[DFT (PBEsol)] orthorhombic Mo2N in Pnnm: cell volume per atom = 11.9 Å³ per atom; vs experiment: Mo2N (I41/amd): volume 11.76 Å³/atom (diffraction)
[LAK] L12 VPt3: cell volume per atom = 15.4 Å³ per atom; vs experiment: volume 14.49 Å³/atom (diffraction)
[SevenNet-0 (machine-learned potential)] RbCdAsF6 in P312: cell volume per atom = 19.6 Å³ per atom
[DFT (PBEsol)] orthorhombic AlBP2 in Pmc21: cell volume per atom = 15.7 Å³ per atom
[rVV10] orthorhombic CuSe in Pmmn: cell volume per atom = 19.1 Å³ per atom; vs experiment: CuSe (P63/mmc): volume 19.31 Å³/atom (diffraction)
[r2SCAN+SOC] Pd3Mg in I4/mmm: cell volume per atom = 15.2 Å³ per atom
[DFT (PBEsol)] cubic Sr2Si in Fm-3m, +0.8% (001) biaxial strain: cell volume per atom = 36.0 Å³ per atom; vs experiment: unstrained Sr2Si (Pnma): volume 33.35 Å³/atom (diffraction)
[MACE-MPA-0+D3(BJ) (machine-learned potential)] In2GaAlAs3P in Cm, +2% biaxial strain in the (001) plane: cell volume per atom = 25.3 Å³ per atom
[PET-MAD-S 1.6 (machine-learned potential)] chalcopyrite CuGaS2, -1.5% (001) biaxial strain: cell volume per atom = 18.4 Å³ per atom; vs experiment: unstrained CuGaS2 (I-42d): volume 18.75 Å³/atom (diffraction)
[DFT (r2SCAN)] trigonal YLiSe2 in P-3m1: cell volume per atom = 23.3 Å³ per atom
[vdW-DF-cx] tetragonal NaTl2NbSe4 in I-42m: cell volume per atom = 28.8 Å³ per atom
[DFT (r2SCAN)] TaCuGeSi in P4/nmm: cell volume per atom = 14.5 Å³ per atom
[DFT (LDA)] Al2SSe2 in Cc: cell volume per atom = 22.9 Å³ per atom
[DFT (PBEsol)] LaNiPdAs2 in F222: cell volume per atom = 17.9 Å³ per atom
[DFT (r2SCAN)] BaSrMgWO6 in F-43m, at 5 GPa: cell volume per atom = 12.5 Å³ per atom
[MACE-MPA-0 (machine-learned potential)] trigonal CaNi2AgZn2 in P-3m1: cell volume per atom = 17.1 Å³ per atom
[DFT (LDA)] trigonal CuInS2 in P3m1: cell volume per atom = 18.3 Å³ per atom; vs experiment: CuInS2 (I-42d): volume 21.20 Å³/atom (diffraction)
[GFN1-xTB (tight binding)] orthorhombic ZrMoS4 in Pmmn, uniaxial strain ε = +3.6% along [100] (remark: doubtful: it relaxed to a cell whose proportions differ from the given one's by over 8%): cell volume per atom = 19.8 Å³ per atom
[optPBE-vdW] β-HgS in F-43m, +1% uniaxial strain along [001]: cell volume per atom = 27.5 Å³ per atom; vs experiment: unstrained HgS (F-43m): volume 25.05 Å³/atom (diffraction)
[DFT (LDA)] cubic Ru in Im-3m: cell volume per atom = 13.5 Å³ per atom; vs experiment: Ru (P63/mmc): volume 13.55 Å³/atom (diffraction)
[EAM (force field)] orthorhombic W3Mo in Cmmm: cell volume per atom = 15.9 Å³ per atom
[MS1] cubic LiNbRhTl in F-43m: cell volume per atom = 15.8 Å³ per atom
[r2SCAN+SOC] rhombohedral AgCu2Sn4 in R-3m: cell volume per atom = 21.3 Å³ per atom
[DFT (r2SCAN)] tetragonal ZnAgIn in P4/nmm: cell volume per atom = 18.8 Å³ per atom
[DFT (PBEsol)] cubic perovskite CaSnO3 in Pm-3m: cell volume per atom = 13.0 Å³ per atom; vs experiment: volume 10.97 Å³/atom (diffraction)
[DFT (r2SCAN)] tetragonal SrTaNO2 in P4mm: cell volume per atom = 13.5 Å³ per atom
[DFT (r2SCAN)] K2NiF4-type Rb2MgF4: cell volume per atom = 16.1 Å³ per atom
[r2SCAN+D4] rhombohedral AgBiO2 in R-3m: cell volume per atom = 18.2 Å³ per atom
[PET-MAD-S 1.6 (machine-learned potential)] MgIrZn2 in I4/mmm: cell volume per atom = 14.3 Å³ per atom
[hybrid DFT (HSE06)] rhombohedral Ga7P2N2Sb3 in R3m: cell volume per atom = 21.1 Å³ per atom
[DFT (PBEsol)] tetragonal CeCoGe3 in I4mm, uniaxial strain ε = +1% along [100]: cell volume per atom = 17.5 Å³ per atom; vs experiment: unstrained CeCoGe3 (I4mm): volume 18.34 Å³/atom (diffraction)
[B1WC] ZnCrF6 in R-3: cell volume per atom = 12.4 Å³ per atom